DFT results

rock-salt YS (Fm-3m) by DFT-r2SCAN => bulk resistivity at room temperature 24.0 μΩ-cm
Ti3AlN4 (No. 221) by DFT-r2SCAN => bulk resistivity at room temperature 22.0 μΩ-cm
C40 niobium disilicide by DFT-r2SCAN => bulk resistivity at room temperature 31.0 μΩ-cm; vs measured: resistivity 50.4 μΩ cm (295 K)
Ag (Fm-3m) by DFT-r2SCAN => bulk resistivity at room temperature 1.8 μΩ-cm; vs measured: resistivity 1.62 μΩ cm (300 K, conductivity)
InRhPr (No. 189) by DFT-r2SCAN => bulk resistivity at room temperature 71.0 μΩ-cm
NiYBC (No. 129) by DFT-r2SCAN => bulk resistivity at room temperature 17.0 μΩ-cm
AgRhCa2N (No. 123) by DFT-r2SCAN => bulk resistivity at room temperature 8.3 μΩ-cm
gadolinium monotelluride (No. 225) by DFT-PBEsol => bulk resistivity at room temperature 31.0 μΩ-cm; vs measured: resistivity 700 μΩ cm (cubic)